Simulation summary

compound	symmetry	case	method	remark	result	experimental value
orthorhombic Be3HgS2Se2	Pmm2, orthorhombic	-	r²SCAN+SOC	doubtful	directionally averaged hole effective mass (harmonic mean) 0.681 mₑ	-
monoclinic ordered Hf0.25Ti0.75Si	Pm, monoclinic	(001) in-plane biaxial strain of +0.5%	PBEsol	-	calculated bandgap 0.00 eV	-
vacancy-ordered double perovskite TiK2Cl6	Fm-3m, cubic	-	PBE	-	volume per atom 26.4 Å3/atom	volume 26.08 Å³/atom (diffraction)
CaCu5-type Cu5Gd	-	-	PBEsol	-	ρ_calc 9.130 g cm⁻³; average nearest-neighbor distance 2.538 angstrom; unit cell dimension a 4.982 angstrom; c lattice constant 4.018 angstrom; Gd-site bond length averaged over the 18 nearest neighbours 3.092 angstrom	a = 5.02, c = 4.12 Å (CaCu5 type)